Within r2SCAN, a two-dimensional (2D) nanosheet of Janus PtSSe [P3m1, #156] (3 layers) (remark: doubtful) is found to have an electron affinity χ of 5.81 eV.
Within PBE, a neutral vacant Cu site (Va(Cu)) in cuprite copper(I) oxide (48-atom cell, O-rich) is found to have a formation energy of -0.23 eV.
The (010) surface of LiSbSe₂ [P2₁/m, #11] (8.6 Å film) was studied in PET-OMat-S+D3(BJ) (machine-learned potential) (remark: doubtful), where its surface energy equals 0.45 J m-2.
Within PBE, Al₄BAs₅ [R3m, #160] is found to have an atomic volume of 21.9 A^3/atom.
A neutral Li interstitial defect (Liᵢ) in rock-salt yttrium arsenide [Fm3̄m, #225] (32-atom cell, Y-rich) was studied in PBEsol, where its formation energy equals 0.41 eV.
The (001) surface of nickel diarsenide [C2/c, #15] (13.1 Å film) was studied in PBEsol, where its surface energy equals 1.21 J m-2.
The (101) surface of LaNi2As2 [I4/mmm] (3.8 Å film) was studied in r2SCAN, where its mean nearest-neighbour (NN) spacing equals 2.397 angstrom, its extent of the slab's atomic coordinates along the surface normal equals 2.805 angstrom and its minimum interatomic distance equals 2.293 angstrom.
Cu₂Th [P6/mmm, #191] was studied in LDA, where its density of states within about 0.2 eV of the Fermi energy equals 0.747 states/eV per atom and its mean Fermi speed equals 4.016 10⁵ m/s.
A N dopant on an O site (N(O)) in wurtzite zinc oxide (1 in 18) was studied in PBE, where its lattice constant a equals 3.273 angstrom, its lattice parameter c equals 5.309 angstrom, its ⟨dNN⟩ (dopant site, 4-fold coordination) equals 1.955 angstrom and its per-atom volume change ΔV/V0 equals -0.095 %.
Within PET-OMat-S (machine-learned potential), ordered AlSb₀.₂₅P₀.₂₅As₀.₅ [Pm, #6] is found to have a Hill-averaged shear modulus GH of 37.91 GPa, an E_VRH of 95.21 GPa, a max. Γ phonon freq. (computed cell) of 390.6 cm^-1 and a mixing enthalpy with respect to Pmn21 Al₂PAs and Pmn21 Al₂SbAs of 18.37 meV/atom.
The (010) surface of beta-zirconium monosilicide (9.9 Å film) was studied in PBEsol, where its mean nearest-neighbour (NN) spacing equals 2.641 angstrom, its extent of the slab's atomic coordinates along the surface normal equals 7.415 angstrom and its minimum interatomic distance equals 2.603 angstrom.
SrZn2Cu3 [P6/mmm] was studied in r2SCAN, where its E_f equals -0.14 eV atom⁻¹.
An Al dopant on a Ge site (Al(Ge)) (site 2 of 4) in ordered GeS₀.₂₅Te₀.₂₅Se₀.₅ [Pm, #6] (1 in 16) was studied in HSE06, where its computed largest eigenvalue gap in the neighborhood of the Fermi level equals 0.723 eV and its computed highest occupied to lowest unoccupied eigenvalue gap equals 0.000 eV.
Within PBEsol, the (110) surface of GeBiTe₂ [P2/m, #10] (6.2 Å film) is found to have a surface energy of 0.22 J m-2.
tetragonal gamma-lithium aluminum oxide was studied in WC, where its E_f equals -2.76 eV atom⁻¹. Experiment gives it a formation enthalpy of -1190 kJ/mol (298 K, Kubaschewski's thermochemical tables).
Within PBE, the (001) surface of m-hafnia (5.2 Å film) (remark: doubtful: it includes the strain energy of another functional's geometry) is found to have a surface energy of 1.33 J m-2.
Within LDA, a two-dimensional (2D) nanosheet of BiSbSe₂I₂ [Pmc2₁, #26] (2 layers) is found to have a computed smallest direct gap of 1.326 eV.
Within r²SCAN+rVV10, As substituting for O (site 2 of 3) in TiSi3O8 [Immm] (1 in 24) (remark: doubtful: it includes the strain energy of another functional's geometry) is found to have an energy of substitution of 10.19 eV.
The (100) surface of ordered Mg₀.₈Zn₀.₂O [C2/m, #12] (17.2 Å film) was studied in PBEsol, where its electron affinity χ equals 4.03 eV.
Neutral interstitial As (Asᵢ) in CuAu-ordered In₀.₅Al₀.₅As [P4̄m2, #115] (32-atom cell, from the pure elements) was studied in PBEsol, where its formation energy equals 2.68 eV.
Ga₅N₂PAs₂ [Cm, #8] was studied in PBE+D3 (remark: doubtful: it includes the strain energy of another functional's geometry), where its E_f equals -0.26 eV atom⁻¹.
Within WC, a neutral P-on-Ga antisite in GaAlP2 [P3m1] (36-atom cell, from the pure elements) (remark: doubtful: it includes the strain energy of another functional's geometry) is found to have a formation energy of 2.41 eV.
A two-dimensional (2D) nanosheet of GeBiSbTe₄ [R3m, #160] (1 layer) was studied in r²SCAN+rVV10 (remark: doubtful), where its IP equals 4.83 eV.
Within LAK, the (100) surface of GeSi₅ [Imm2, #44] (3.9 Å film, hydrogen-capped) is found to have an electron affinity χ of 2.67 eV.
A P dopant on a Sb site (P(Sb)) (next to 1 Cd and 3 Sn) in SnCdSb₂ [R3m, #160] (1 in 14) was studied in PBE, where its energy of substitution equals 0.41 eV.
Within PBE+D3(BJ), a neutral vacant Ga site (Va(Ga)) (site 1 of 2) in γ-gallium selenide (under +2% of biaxial strain in the (0001) plane, 28-atom cell, Se-rich) is found to have a formation energy of 1.55 eV.
Within HSEsol, ScInSi2O7 [C2] is found to have a computed largest eigenvalue gap in the neighborhood of the Fermi level of 5.376 eV and a computed highest occupied to lowest unoccupied eigenvalue gap of 5.376 eV.
Within PBE, a neutral Au vacancy (next to 2 Ag and 10 Au) in AgAu7 [Fm-3m] (32-atom cell, Ag-rich) is found to have a formation energy of 0.47 eV.
Within r2SCAN, ordered Al₀.₂₅Ga₀.₇₅N [P4̄3m, #215] is found to have an isotropic aggregate VS of 4.613 km s⁻¹ and an elastic Debye temperature θD of 682.6 K.
Si substituting for Sb in zinc-blende InSb [F-43m] (1 in 16) was studied in PBEsol, where its lattice constant a equals 6.483 angstrom, its ⟨dNN⟩ (dopant site, 4-fold coordination) equals 2.588 angstrom and its per-atom volume change ΔV/V0 equals -1.685 %.
The (110) surface of indium nitride [F4̄3m, #216] (10.7 Å film) was studied in PBE, where its surface energy equals 1.27 J m-2.
Within rev-vdW-DF2, a two-dimensional (2D) nanosheet of FeMnTe₂ [P4̄m2, #115] (4 layers) is found to have a density of states within about 0.2 eV of the Fermi energy of 0.529 states/eV per atom, a degree of spin polarisation around EF of 32.02 % and a maximum site-projected spin moment of 2.220 μ_B.